Computed values

chalcopyrite AgInSe2 (space group I-42d), (110) surface, 6.6 Å film; GGA-PBE; electron affinity 4.32 eV
Ag2GeO3 (space group Pmmn, no. 59), (100) surface, 6.1 Å thick layer; GGA-PBEsol; electron affinity 5.29 eV
wurtzite CdTe (space group P63mc, no. 186), (10-10) surface, 11.8 Å thick layer; HSE06@PBE; electron affinity 3.58 eV [experiment: CdTe (F-43m): electron affinity 4.28 eV]
ZrSnS4 (space group P2/m), sheet, 2 layers; optB86b-vdW; electron affinity 6.50 eV
Sn2SeS3 (space group P-3m1), sheet, 3 layers; r2SCAN+D3(BJ); electron affinity 5.21 eV
MgGeN2 (space group R3m, no. 160), (11-20) surface, 9.6 Å thick layer; GGA-PBE; electron affinity 4.06 eV
HgZnF4, (100)-oriented slab, ~10 Å thick ({110} of the parent tetragonal lattice), outermost F replaced by Cl; HSE06@PBE; electron affinity 5.93 eV
ScGaN2 (space group Pmmn), (010) surface, 4.5 Å film; GGA-PBE; electron affinity 2.28 eV
rock-salt RbF (space group Fm-3m), (001) surface, 8.6 Å film; GGA-PBEsol; electron affinity 0.79 eV
thortveitite-type In2Ge2O7, (110) surface, 5.3 Å thick layer; GGA-PBEsol; electron affinity 5.81 eV
WSSe (space group P-3m1, no. 164), two-dimensional structure, layer number N = 1; HSE06@PBE (remark: doubtful); electron affinity 3.64 eV
wurtzite AlP (space group P63mc, no. 186), (10-10) surface, 13.4 Å thick layer; PBE+D3(BJ); electron affinity 3.95 eV
MoO3-II (space group P21/m), sheet, 1 layer; LDA; electron affinity 7.15 eV [experiment: MoO3 (Pnma): electron affinity 6.4 eV]
Ga2SeS, sheet; SCAN (remark: doubtful); electron affinity 3.77 eV
HfSSe (space group P21/m, no. 11), two-dimensional structure, layer number N = 1; r2SCAN+D3(BJ); electron affinity 4.96 eV
rhombohedral MoS2, two-dimensional structure, thickness of 3 layers; HSE06@PBE (remark: doubtful); electron affinity 3.98 eV [experiment: MoS2 (P63/mmc): electron affinity 4 eV]
ScInAlN3 (space group Imm2, no. 44), (010) surface, 8.9 Å thick layer; WC; electron affinity 2.83 eV
Sb2SeTe2 (space group R3m, no. 160), two-dimensional structure, thickness of 2 layers; PBE+D3(BJ) (remark: doubtful); electron affinity 4.90 eV
thortveitite (Sc2Si2O7), (110) surface, 10.2 Å thick layer; GGA-PBE; electron affinity 3.16 eV
InAlPAs (space group R3m, no. 160), (11-20) surface, 8.2 Å thick layer; r²SCAN; electron affinity 4.00 eV
wurtzite BP, (10-10) surface, 16.6 Å thick layer; HSEsol; electron affinity 4.22 eV
β-GaN, (110) surface, 8.0 Å thick layer; HSE06@PBE; electron affinity 4.06 eV [experiment: GaN (P63mc): electron affinity 4.1 eV (n-type)]
diamond cubic Si (space group Fd-3m, no. 227), (110) surface, H-terminated 5.8 Å slab; rev-vdW-DF2; electron affinity 3.26 eV
ZrTiO4 (space group P2/c), (001) surface, 10.2 Å film; GGA-PBE; electron affinity 3.86 eV